Simulation summary

LC-ωPBE predicts that antifluorite magnesium silicide (-1% equibiaxial strain in (001)) has a theoretical band gap of 4.26 eV. In the lab, unstrained Mg2Si (Fm-3m) shows a band gap of 0.78 eV (optical indirect gap).

optB86b-vdW+U predicts that Cd₂O₄V [#12] has a theoretical band gap of 1.36 eV.